Calculated properties

| Crystal | Symmetry | Case | lab value | Method | Remark | Result |
|---|---|---|---|---|---|---|
| CsCl-type InRh | - | - | volume 16.32 Å³/atom (diffraction) | LAK | - | volume 17.4 Å³ per atom |
| LaAgOSe | P4/nmm | - | - | HISS | - | theoretical Eg 2.59 eV |
| V2CaO6(0 0 1) surface | C2/c | d_slab = 11.1 Å | - | DFT-HSE06 | - | theoretical Eg 4.27 eV |
| AgPS(1 0 0) surface | Pnma | d_slab = 5.9 Å | - | r2SCAN+rVV10 | - | conduction band minimum below the vacuum level 4.55 eV |
| Pb5SSe4 | I4/m | (110) surface, 13.6 Å film | - | DFT-PBEsol | - | theoretical Eg 0.85 eV |
| In5ZnTe8 | C2 | - | - | DFT-r2SCAN | - | unit-cell edge length a 8.960 angstrom; unit-cell edge length b 12.61 angstrom; c lattice constant 8.956 angstrom |
| VHfS2Se2 | C2/m | isolated sheet, 2 monolayers | - | HSE06+D3(BJ) | doubtful: the cells may be in different spin or electronic states, so their differences needn't come from the stated change | total magnetic moment per atom 0.17 μB per atom |
| SnCu2Tl2Se4(1 1 0) surface | Fmm2 | d_slab = 16.0 Å | - | HISS | doubtful: the cells may differ in a second way, such as a distortion that only some of them made, so their differences needn't come from the stated change | theoretical Eg 1.69 eV |
| Fr2CrSe2 | Ibam | Bi substituting for Cr, 1 in 6 | - | DFT-r2SCAN | doubtful: the average over energy may be far from the value at the Fermi level itself, and can even change the other way | spin polarisation in the vicinity of the Fermi level 97.58 % |
| Ni4PdPt3 | P4mm | nickel-site copper (site 2 of 4), 25% Cu doping | - | DFT (LDA) | - | mean density of states in a window of roughly ±0.4 eV centred on EF 1.337 states/eV per atom; spin polarisation in the vicinity of the Fermi level -34.80 %; total magnetization of the cell 3.183 μB; highest spin moment of any atom 0.756 μB |
| SnPb4SSe4(11-20) surface | R3m | d_slab = 8.5 Å | - | DFT-PBEsol | - | surface energy 0.34 J/m² |
| BiAg2BaP | P4/nmm | - | - | DFT-r2SCAN | - | unit-cell edge length a 4.682 angstrom; c lattice constant 11.54 angstrom |
| Cu8Cr(1 0 0) surface | I4/mmm | d_slab = 7.6 Å | - | DFT-r2SCAN | doubtful: the result may have an error that comes from the set-up or the analysis | highest spin moment of any atom 3.522 μB |
| CaMg5P4 | P-3m1 | (11-20) surface, 8.4 Å film | - | DFT-HSE06 | - | theoretical Eg^dir 1.976 eV |
| BiAuCaSe3(1 0 0) surface | P21/m | d_slab = 15.1 Å | - | PBEsol+D3 | - | conduction band minimum below the vacuum level 4.33 eV |
| PdSi7O16 | P1 | large pair separation | - | DFT-PBEsol | - | total magnetization of the cell 4 μB; highest spin moment of any atom 0.725 μB |
| CsBC4N4 | C2/c | neutral boron vacancy, 40-atom host supercell, chemical potentials taken from the elemental phases | - | DFT-HSE06 | - | energy of formation 4.48 eV |
| Ag3SF2 | C2/m | sulfur-site selenium, 1/5 substitution | - | DFT-r2SCAN | - | mean density of states in a window of roughly ±0.4 eV centred on EF 0.241 states/eV per atom |
| RhAgRb2Cl6 | - | (10-10) slab, thickness ≈ 12 Å, indices referred to the ordered cell | - | HISS | - | valence band maximum below the vacuum level 6.49 eV |
| Sc3Ga2N5 | - | (001) film, about 8 Å thick ({110} on the underlying cubic axes), with As for the outermost N | - | optB88-vdW | - | mean density of states in a window of roughly ±0.2 eV centred on EF 0.297 states/eV per atom |
| GaNbF6 | Fm-3m | - | - | DFT-HSE06 | - | theoretical Eg 4.10 eV |
| ZrSc4Mg(1 1 0) surface | P4/mmm | d_slab = 11.3 Å | - | WC | - | theoretical Eg 0.00 eV |
| Mo3Ir | Pm-3n | Rh substituting for Ir, 1 in 8 | - | SCAN+rVV10 | - | mean density of states in a window of roughly ±0.4 eV centred on EF 1.013 states/eV per atom |
| Y2Hf3Zn2 | R3m | Hg substituting for Zn (next to 4 Hf, 4 Y and 3 Zn), 1 in 8 | - | DFT-HSE06 | - | ΔE_sub -0.14 eV |